Calculated properties

At the M08-HX level, In3GaP3Sb (space group Amm2) shows a calculated E_gap of 2.94 eV.

At the MVS level, C49 ZrSi₂ (-1% equibiaxial strain in (010)) shows a calculated E_gap of 0.00 eV. Measurements on unstrained ZrSi2 (Cmcm) find a band gap of 0 eV (metallic, no gap).

At the DFT (PBEsol) level, monoclinic Mn₃Cu₅ (space group #10) shows a net magnetization of 0.00 μB/atom.

According to SCAN, monoclinic Pb₂Ta₂O₇ (space group #12) has an effective mass of electrons of 0.99 m₀.

At the PET-OMAD-S (machine-learned potential) level, Ca2Ta2O7 (space group Fd-3m) (+1% uniaxial strain along [110]) shows an average volume per atom of 12.9 A^3/atom. In the lab, unstrained Ca2Ta2O7 (Fd-3m) shows a volume of 12.67 Å³/atom (diffraction).

At the DFT (PBEsol) level, monoclinic Ca₅B₃O₉F (space group #8) (+6.75% shear deformation between [100] and [010]) shows an effective mass of electrons of 0.56 m₀.

According to MACE-MPA-0 (machine-learned potential), tetragonal Sc₃RhCo₂ (space group #139) (at 4.5 GPa) has an average volume per atom of 15.3 A^3/atom.

At the DFT (PBEsol) level, cubic Cu₃IrGa₈ (space group #221) shows a bulk modulus of 100 GPa.

At the hybrid DFT (HSE06) level, cubic Sc₄C₃ (space group #220) (-1.6% equibiaxial strain in (110)) shows an average volume per atom of 13.1 A^3/atom.

According to WC, triclinic SrSbS₄ (space group #2) has a formation energy per atom of -0.82 eV/atom.

At the PET-MAD-S 1.6 (machine-learned potential) level, Ta3W2Mo3 (space group Imm2) shows a formation energy per atom of -0.07 eV/atom.

According to MS0, tetragonal CoCuO₄ (space group #109) (at 12 GPa) has a density of states N(E) averaged over approximately EF ± 0.4 eV of 0.431 states/eV per atom, a spin polarization around the Fermi energy of -38.32 % and a largest on-site spin moment of 0.669 Bohr magnetons.